Crystal, Space group, System, Functional, Remark, Result, experiment
ZnSnO3, R32, -, HSE06@PBE, -, theoretical lowest direct band-gap energy E_dir 3.066 eV, "ZnSnO3 (R-3): band gap = 3.7 eV (powder, optical absorption)"
Sn3GeO8, Immm, -, PBEsol+D3(BJ), -, theoretical bandgap 0.97 eV, -
LiBi8InTe14, P2/m, -4.5% uniaxial strain parallel to [010], PBE+D3(BJ), -, theoretical bandgap 0.00 eV, -
InTe, -, "two-dimensional (2D) nanosheet, same cell size and shape as InSe", PET-OMat-S (machine-learned potential), without LO-TO splitting, highest-frequency Γ mode without LO–TO splitting 215 cm-1, -
Cd7ZnTe8, P3m1, -, HSE06@PBE, -, theoretical lowest direct band-gap energy E_dir 1.462 eV, -
ScRuGe, P-62m, -1.2% (0001) biaxial strain, r²SCAN, -, out-of-plane strain ε⊥ for the (0001) orientation 1.436 %, -
BiCu3S3, R-3, -, PBEsol, -, lattice parameter a 6.670 Å; unit cell dimension c 19.68 Å; ρ 6.516 g/cm³; mean nearest-neighbour distance 2.392 Å; min. Bi–1NN distance 2.831 Å; distance from Bi to its farthest first-shell neighbor 2.832 Å, "BiCu3S3 (wittichenite, P212121): density = 6.19 g/cm³ (synthetic)"
NaLiMg2F6, Amm2, +2% (100) biaxial strain, r²SCAN, -, V/N 10.6 Å³/atom, -
Li2CdZnP2, R3m, -, PBEsol, -, V/N 16.8 Å³/atom, -
rutile SnO2, P42/mnm, -, HSE06@PBE, -, theoretical bandgap 2.34 eV, band gap = 3.5 eV (approximate)
Lu2In3Al3, Pmm2, -, WC, doubtful, DOS within ~0.2 eV of EF 0.375 states/eV per atom, -
TaWS4, -, sheet, MACE-MPA-0 (machine-learned potential), -, formation energy -0.94 eV per atom, -